DFT results

Th2OsZn (space group P21/m)
functional: r2SCAN
volume per atom: 24 Å³ per atom

Ga<sub>2</sub>Pt<sub>9</sub>Mg (space group P4/mmm)
functional: r2SCAN
volume per atom: 15 Å³ per atom

RaReO4 (space group No. 88)
functional: r2SCAN
volume per atom: 18 Å³ per atom

copper selenite (space group P2<sub>1</sub>/m)
functional: r²SCAN+U+rVV10
volume per atom: 14 Å³ per atom
expt.: CuSeO3 (P-1): volume 13.20 Å³/atom (diffraction)

AlIrTi (space group P-62m)
functional: r2SCAN
volume per atom: 15 Å³ per atom

Zr<sub>4</sub>SiC<sub>2</sub>P (space group P-6m2)
functional: r2SCAN
volume per atom: 16 Å³ per atom

SmCuGa3 (space group No. 107)
functional: r2SCAN
volume per atom: 18 Å³ per atom
expt.: volume 18.13 Å³/atom (293 K, diffraction)

ErHo<sub>3</sub>Cs<sub>4</sub>Se<sub>8</sub> (space group R-3m)
functional: r²SCAN+rVV10
volume per atom: 31 Å³ per atom

Au<sub>2</sub>RaO<sub>4</sub> (space group I4<sub>1</sub>/a)
functional: r2SCAN
volume per atom: 16 Å³ per atom

PdNi<sub>9</sub>V<sub>2</sub> (space group P4/mmm)
functional: r2SCAN
volume per atom: 11 Å³ per atom

ordered ScMg<sub>0.25</sub>Zn<sub>0.75</sub> (space group P4/mmm)
functional: r2SCAN
volume per atom: 20 Å³ per atom

Y8GeTe4Se3 (space group R-3m)
functional: r²SCAN+rVV10
volume per atom: 27 Å³ per atom

RbGeH (space group P2<sub>1</sub>/m)
functional: r²SCAN+rVV10
volume per atom: 25 Å³ per atom

Mo<sub>3</sub>MgS<sub>4</sub> (space group P-1)
functional: r2SCAN
volume per atom: 18 Å³ per atom

Fe2WGa (space group Fm-3m)
functional: r2SCAN
volume per atom: 13 Å³ per atom

TlSH (space group Cmcm)
functional: r2SCAN
volume per atom: 22 Å³ per atom